Computed values

Q: What does DFT (r2SCAN) give for Tb3Cu4Si4 (space group Immm, #71)?
A: The superconducting transition temperature for μ* = 0.10 without 4f moments is 0.00 K and the superconducting transition temperature for μ* = 0.16 without 4f moments is 0.00 K.

Q: What does DFT (r2SCAN) give for Zr6C3O2 (space group C2/m, #12)?
A: The transition temperature Tc calculated with μ* set to 0.10 is 0.66 K and the transition temperature Tc calculated with μ* set to 0.16 is 0.00 K.

Q: What does r2SCAN+U give for FeAlF6 (space group R-3, #148)?
A: The rms atomic displacement of iron per Cartesian direction at 0 K is 0.038 Å, the rms atomic displacement of aluminum per Cartesian direction at 0 K is 0.043 Å and the rms atomic displacement of fluorine per Cartesian direction at 0 K is 0.060 Å.

Q: What does DFT (r2SCAN) give for Sr2AgSbO6 (space group P21/c, #14) (for T = 600 K)?
A: The force from third-order IFCs as % of that from second-order IFCs at classical thermal displacements is 24, the 100 × τ_4ph⁻¹/τ_total⁻¹ for heat-carrying modes is 18 and the off-diagonal contribution to lattice thermal conductivity in percent is 24.

Q: What does DFT (r2SCAN) give for aluminate sodalite Ca4Al6O12Te?
A: The rms atomic displacement of calcium per Cartesian direction at 0 K is 0.055 Å, the rms atomic displacement of aluminum per Cartesian direction at 0 K is 0.045 Å, the rms atomic displacement of oxygen per Cartesian direction at 0 K is 0.062 Å and the rms atomic displacement of tellurium per Cartesian direction at 0 K is 0.047 Å.

Q: What does DFT (r2SCAN) give for rhombohedral B4C (space group R-3m)?
A: The effective LO phonon energy ħω_LO is 123 meV.

Task: estimate the r2SCAN+rVV10 result for Cu2GaAlTe4 (space group I-4, #82) (for T = 300 K).
Answer: frequency ω at which the normalized cumulative κL of 100 nm grains reaches 50% 49 cm-1 and frequency ω at which the normalized cumulative κL of 100 nm grains reaches 90% 98 cm-1

Q: What does r2SCAN + SOC give for Cs2Ni3S4 (space group P63/mmc, #194) (remark: The undoped crystal's own electrons and holes change the coefficient by 10 μV/K or more up to 10¹⁹ per cm³ at 900 K, and the second set's often at heavier doping and lower temperature too. Those values, of which some even have their sign reversed, hang on the gap, and on giving electrons and holes the same relaxation time. r2SCAN usually makes a gap too narrow. HSE06 gives these bands a gap of 2.37 eV)?
A: The intrinsic conductivity per unit relaxation time (σ/τ) at T = 600 K is 0.00049 ×10¹⁸ per Ω m s and the intrinsic conductivity per unit relaxation time (σ/τ) at T = 900 K is 0.026 ×10¹⁸ per Ω m s.

Task: estimate the DFT (r2SCAN) result for BaCa6O(AsO4)4 (space group R-3m, #166) (remark: has imaginary modes).
Answer: maximum imaginary frequency in the phonon spectrum (given as negative) -81 cm-1, max. phonon frequency 920 cm-1 and maximum ωLO(Γ) 920 cm-1

Q: What does DFT (r2SCAN) give for half-Heusler NbIrGe (space group F-43m, #216)?
A: The NLO coefficient d_powder is 70.4 pm/V, the largest nonlinear optical coefficient d with fundamental and second harmonic polarised in the same direction is 96.1 pm/V, the index of refraction is 4.351 and the Miller's ratio is 0.012 pm/V.

Q: What does DFT (r2SCAN) give for LaRhGe2 (space group Cmcm, #63)?
A: The rms atomic displacement of lanthanum per Cartesian direction at 0 K is 0.036 Å, the rms atomic displacement of rhodium per Cartesian direction at 0 K is 0.037 Å and the rms atomic displacement of germanium per Cartesian direction at 0 K is 0.043 Å.

Q: What does DFT (r2SCAN) give for Cu2CdSiSe2S2 (space group C2, #5)?
A: The frequency of the most intense IR-active phonon is 484 cm-1, the highest infrared intensity among the vibrational modes is 547 km/mol, the total integrated IR intensity is 1966 km/mol and the wavenumber of the highest-lying longitudinal polar phonon is 507 cm-1.

Q: What does hybrid DFT (HSE06) give for TaNb2O7F (space group Cmmm, #65)?
A: The high-frequency dielectric constant is 5.22, the index of refraction is 2.28, the optical birefringence is 0.479, the below-bandgap Fresnel reflectance is 0.153 and the electronic part of the polarisability (αel) is 18.5 Å³ per formula unit.

Measurements on Ga2S3 (Cc) find a volume of 21.34 Å³/atom (294 K, diffraction).
Task: estimate the DFT (r2SCAN) result for Ga2S3 (space group Imm2).
Answer: V/N 22 Å³ per atom

Task: estimate the DFT (r2SCAN) result for PdSi3P4 (space group I-42m, #121).
Answer: frequency of the most intense IR-active phonon 493 cm-1, highest infrared intensity among the vibrational modes 1330 km/mol, total integrated IR intensity 3156 km/mol and wavenumber of the highest-lying longitudinal polar phonon 519 cm-1

Q: What does DFT (r2SCAN) give for La2Rh3Si5 (space group Ibam, #72)?
A: The rms atomic displacement of lanthanum per Cartesian direction at 0 K is 0.033 Å, the rms atomic displacement of rhodium per Cartesian direction at 0 K is 0.036 Å and the rms atomic displacement of silicon per Cartesian direction at 0 K is 0.050 Å.